Calculated properties

1. AlGaInP3 [No. 8]: SevenNet-0 (machine-learned potential) (remark: without LO-TO splitting) highest optical phonon frequency at Γ 386 1/cm
2. TiZrPb2O6 [No. 99], under uniaxial strain of +1.5% in the [100] direction: DFT-PBEsol strain energy Es 1.444 meV atom⁻¹, uniaxial stress (tension positive) 2.409 GPa
3. PdCo5 [No. 164], [1-100] axis strained by -2.4%, remaining dimensions unchanged: EAM (force field) strain energy Es 5.730 meV atom⁻¹, uniaxial stress (tension positive) -6.641 GPa
4. hexagonal close-packed Mg: DFT (LDA) (remark: without LO-TO splitting) highest optical phonon frequency at Γ 262 1/cm [measured: highest zone-centre phonon = 7.23 THz (hcp, 290 K, Γ3+ mode, from force-constant fit to measured phonon data)]
5. LuAlO3 [Imma], +1.5% shear strain between [100] and [010]: DFT-r2SCAN mean nearest-neighbor separation 1.944 angstrom, distance from oxygen to the closest atom in its first coordination shell 1.871 angstrom, largest O–ligand distance in the first coordination shell 1.920 angstrom
6. GeTaCSn [No. 25]: DFT-PBEsol N(E) within ~0.2 eV of EF 0.512 states/eV per atom, average electron speed at the Fermi level 4.661 10⁵ m/s
7. Zr3HfO8 [No. 25]: DFT-r2SCAN average volume per atom 11.2 Å3/atom
8. MoSeS [No. 164]: PBE+D3(BJ) directionally averaged hole effective mass (harmonic mean) 0.788 m0
9. GaInSb2 [No. 156]: SevenNet-l3i5+D3(BJ) (machine-learned potential) polycrystalline shear modulus in the Voigt-Reuss-Hill approximation 13.54 GPa, Hill Young's modulus EH 36.48 GPa, second-order elastic constant C11 59.11 GPa, second-order elastic constant C12 31.47 GPa, second-order elastic constant C13 28.01 GPa, second-order elastic constant C33 64.86 GPa
10. CoV3 [No. 223], (001) plane strained biaxially by +1.6%: DFT-PBEsol (remark: doubtful) N(E) within ~0.2 eV of EF 0.789 states/eV per atom, strain energy Es 9.106 meV atom⁻¹
11. Pd3AgSn [R3m]: DFT-PBE Debye temperature (elastic) 186.6 K
12. NiCoGeSi [No. 11], under uniaxial strain of +1.5% in the [001] direction: DFT-PBE N(E) within ~0.2 eV of EF 0.420 states/eV per atom
13. Ni6FeMn [No. 123]: DFT-PBEsol E_f -0.09 eV atom⁻¹
14. Zr3CN [R3c], +2% biaxial strain in the (0001) plane: DFT-PBEsol out-of-plane strain normal to (0001) -1.283 %
15. ZrTiCu2 [P4mm]: EAM (force field) (remark: without LO-TO splitting) highest optical phonon frequency at Γ 280 1/cm
16. TiVMn [Imma]: DFT-r2SCAN N(E) within ~0.2 eV of EF 0.551 states/eV per atom
17. SbBN2 [No. 59]: DFT-r2SCAN N(E) within ~0.2 eV of EF 0.221 states/eV per atom
18. AlSc2N3 [Immm], +1% uniaxial strain along [001]: DFT-PBE largest Sc–ligand distance in the first coordination shell 2.272 angstrom, ⟨ε⊥⟩ -0.199 %
19. Nb3Hf3C2N4 [No. 12], ordered C2/m structure with 33% unlike-atom pairs: DFT-PBEsol computed E_gap 0.00 eV
20. MgZn2O3 [R3], at 5 GPa: HSE06@PBE computed smallest valence-to-conduction band gap at the same k-point 3.429 eV [measured: MgZn2O3 (alloy, P63mc): band gap = 3.99 eV (film, optical transmission)]
21. SrFeSiO2 [P4/mmm]: DFT-PBE N(E) within ~0.2 eV of EF 0.483 states/eV per atom, spin polarization near EF -21.29 %, maximum spin magnetic moment on a single atom 2.518 Bohr magnetons
22. MoW2Si6 [No. 21]: DFT-PBE largest Mo–ligand distance in the first coordination shell 2.697 angstrom
23. Co6MoTi [No. 187], (0001) plane strained biaxially by +1.2%: DFT (LDA) N(E) within ~0.2 eV of EF 1.037 states/eV per atom
24. 2H-WSSe [P63mc]: DFT (LDA) E_f -0.82 eV atom⁻¹
25. PbCd3Se2Te2 [Pm], -2.4% biaxial strain in the (010) plane: DFT-PBE lattice parameter a 7.642 angstrom, unit-cell parameter b 4.708 angstrom, lattice constant c 15.41 angstrom, theoretical density 5.778 g/cm^3, mean nearest-neighbor separation 2.755 angstrom, distance from tellurium to the closest atom in its first coordination shell 2.797 angstrom
26. GeBi2Te4, atomically thin sheet: DFT-r2SCAN (remark: doubtful) electron affinity 4.86 eV
27. PtTiSi2 [Pmn21]: DFT-PBEsol N(E) within ~0.2 eV of EF 0.360 states/eV per atom
28. CuAu-ordered AlGaN2: HSE06@PBE computed smallest valence-to-conduction band gap at the same k-point 4.171 eV
29. Y2PF3 [No. 65], 2 GPa: DFT-r2SCAN directionally averaged hole effective mass (harmonic mean) 2.259 m0
30. Sc2YN3 [P-3m1]: MACE-MPA-0 (machine-learned potential) (remark: without LO-TO splitting) highest optical phonon frequency at Γ 626 1/cm
31. β-Ag2Te, (001) plane strained biaxially by -0.75%: DFT-PBEsol N(E) within ~0.4 eV of EF 0.140 states/eV per atom, strain energy Es 0.652 meV atom⁻¹, average in-plane stress (σxx + σyy)/2 (tensile > 0) -0.643 GPa
32. NbN [No. 225]: DFT (LDA) average volume per atom 10.3 Å3/atom [measured: volume = 10.50 Å³/atom (diffraction)]